With PET-MAD-S 1.6 (machine-learned potential), we obtain for zirconium carbide (F4̄3m, no. 216) (on the lattice of TiC) a bulk modulus of 323 GPa. When unstrained ZrC (cubic, Fm-3m) is measured, the bulk modulus is 223 GPa (polycrystal, 293 K).
Calculations on LiRhIn2 (Fm-3m) with PET-OMat-S (machine-learned potential) yield a bulk modulus of 86 GPa.
With MACE-MPA-0 (machine-learned potential), we obtain for AgCu₃Co₂Bi₂ (R3m, no. 160) a bulk modulus of 64 GPa.
Calculations on ordered Ta₀.₂Nb₀.₈P (P6̄m2, no. 187) with PET-OMat-S (machine-learned potential) yield a bulk modulus of 187 GPa.
With MACE-MPA-0 (machine-learned potential), we obtain for Ta₂NbCo₉ (R3m, no. 160) a bulk modulus of 237 GPa.
With PBEsol, we obtain for TiCo (Pm3̄m, no. 221) a bulk modulus of 180 GPa. In experiments on TiCo (Pm-3m), the bulk modulus is 154 GPa.
Calculations on cinnabar-type mercury selenide (P3₂21, no. 154) with LDA yield a bulk modulus of 44 GPa. In experiments on HgSe (F-43m), the bulk modulus is 50 GPa.
With PBEsol, we obtain for SbTaO₄ (Cmmm, no. 65) a bulk modulus of 160 GPa.
Calculations on ordered Mg₀.₅Zn₀.₅O (P3m1, no. 156) with PBE yield a bulk modulus of 121 GPa.
With vdW-DF-cx, we obtain for rock-salt TiN (Fm-3m) a bulk modulus of 290 GPa. Experimentally, it has a bulk modulus of 292 GPa.
With revPBE, we obtain for BaBe3O4 (P-62c) a bulk modulus of 125 GPa.
With PW91, we obtain for ScInN2 (P4/mmm) a bulk modulus of 179 GPa.
With PET-OMat-S (machine-learned potential), we obtain for MnFe₂CoNi₈ (Pmm2, no. 25) a bulk modulus of 170 GPa.
Calculations on cubic BaSnO3 (Pm-3m) with PBE yield a bulk modulus of 133 GPa. In experiments on it, the bulk modulus is 176 GPa (cubic perovskite, powder, 300 K, high-pressure synchrotron x-ray diffraction).
Calculations on white tin (tin) with LDA yield a bulk modulus of 58 GPa. In experiments on it, the bulk modulus is 52.3 GPa.
Calculations on Ti₅C₂N₃ (C2/m, no. 12) with PET-OMat-S (machine-learned potential) yield a bulk modulus of 248 GPa.
With PBE, we obtain for CdHgZnS₃ (P3m1, no. 156) a bulk modulus of 56 GPa.
Calculations on Sn2SSe (P4/mmm) with PW91 yield a bulk modulus of 52 GPa.
Calculations on In2GaAlO4 (P-3m1) with SevenNet-l3i5 (machine-learned potential) yield a bulk modulus of 113 GPa.
Calculations on LaZrC4 (C2/m) with SevenNet-0 (machine-learned potential) (remark: doubtful: it relaxed to a cell whose proportions differ from the given one's by over 8%) yield a bulk modulus of 125 GPa.
Calculations on Hg₃Zn₃STe₅ (P3m1, no. 156) with Stillinger-Weber (force field) yield a bulk modulus of 48 GPa.
Calculations on Nb3Al5 (Pmmm) with MACE-MPA-0 (machine-learned potential) yield a bulk modulus of 155 GPa.
Calculations on RuCuNb₂ (P4/mmm, no. 123) with PBEsol yield a bulk modulus of 210 GPa.
Calculations on TiWSe₂ (P3̄m1, no. 164) with PET-OMat-S (machine-learned potential) yield a bulk modulus of 145 GPa.